Computed values

LuAlO3 (space group P63/mmc) by HSE06@PBE → calculated direct band gap 5.873 eV
Al₅In₂As₅Sb₂ (space group R3m, #160), -2% isotropic strain within the (0001) plane by PBE → strain along the (0001) plane normal 1.053 %
RuRhTi2 (space group P4/mmm) by PET-OMat-S (machine-learned potential) → lowest ω_opt(Γ) (< 0 if imaginary) 125.0 1/cm
Mn-Co-Pt compound MnCoPt₂ (space group Pmmm, #47) by MACE-MPA-0 (machine-learned potential) → arithmetic mean of the Voigt and Reuss shear moduli 88.10 GPa, aggregate Young's modulus Y (VRH) 231.2 GPa, Γ-point frequency of the computational cell's topmost phonon branch 247.2 1/cm
Si3Ge3N8 (space group Pm), +4.5% shear strain between [100] and [010] by HSE06@PBE → calculated Eg 4.54 eV
cesium tin fluoride CsSnF₃ (space group Pm3̄m, #221) by CHGNet 0.3.0 (machine-learned potential) → longitudinal sound speed in the polycrystalline material 3.045 km/s, polycrystalline transverse sound velocity 1.532 km/s, Debye temperature derived from elastic moduli 183.6 K
La2O3 (space group P6/mmm), started as P-62m by PBE → lowest ω_opt(Γ) (< 0 if imaginary) 61.75 1/cm, mean high-frequency relative permittivity 3.679; vs measured: La2O3 (P-3m1): electronic permittivity 4 (from refractive index squared)
GeReS₂Se₂ (space group P3m1, #156), at the lattice parameters of PdReS₂Se₂ by rev-vdW-DF2 → magnetization M 0.12 μB per atom
Si₄C (space group Imma, #74) by r2SCAN → average DOS within approximately ±0.2 eV of the Fermi level 0.121 states/eV per atom
chromium tantalum oxide CrTaO₄ (space group Cmcm, #63) by PBEsol → magnetization M 0.50 μB per atom
ordered Cd₀.₅Hg₀.₅Se (space group P4̄m2, #115) by LDA (remark: without LO-TO splitting) → maximum zone-center phonon frequency (no LO-TO splitting) 196 1/cm
ordered Ge₀.₃₁₂₅Si₀.₆₈₇₅ (space group Pm, #6), -1% isotropic strain within the (001) plane by r2SCAN → direction-averaged hole mass mh (harmonic mean) 0.181 m_e, E_strained − E_unstrained 2.943 meV/atom, average in-plane normal stress (+ tensile, − compressive) -2.243 GPa
AlGa3O6 (space group Cm), +1.5% biaxial strain in the (001) plane by PBEsol → calculated Eg 2.48 eV; vs measured: Al0.5Ga1.5O3 (alloy, monoclinic beta, C2/m): band gap 5.15 eV (film, XPS energy loss onset)
NbSeTe (space group P6₃mc, #186) by PBE+SOC → average DOS within approximately ±0.2 eV of the Fermi level 0.992 states/eV per atom
zirconium niobium hydride ZrNb₂H₄ (space group I4₁/a, #88) by PBE → mass density 6.778 g/cm3, mean nearest-neighbour distance 1.988 Å, lattice parameter a 5.746 Å, c lattice constant 8.341 Å, avg. NN distance at the Nb site (4 neighbors) 1.982 Å
B3 ZnO by PBEsol → Voigt-Reuss-Hill Poisson ratio ν_VRH 0.379, longitudinal sound speed in the polycrystalline material 5.885 km/s, polycrystalline transverse sound velocity 2.601 km/s, Debye temperature derived from elastic moduli 384.1 K; vs measured: ZnO (P63mc): Poisson's ratio 0.358 (single crystal), longitudinal speed of sound 6.33 km/s; ZnO (wurtzite, P63mc): transverse speed of sound 2.833 km/s (single crystal, 293 K, Hill average from single-crystal constants, ultrasonic pulse), Debye temperature 416 K (calorimetric, low-temperature limit)